{"formula": "lead metastannate(100)", "sg": "C2/m", "case": "6.3 Å film", "xc": "DFT-HSE06", "theoretical band gap [eV]": 3.95, "experiment": "bulk PbSnO3 (Fd-3m): band gap 2.8 eV (powder, UV-vis diffuse reflectance)"}
{"formula": "SrCaAu₂Sn₂(112̄0)", "sg": "P3̄m1", "case": "9.6 Å film", "xc": "DFT-HSE06", "theoretical band gap [eV]": 0.00}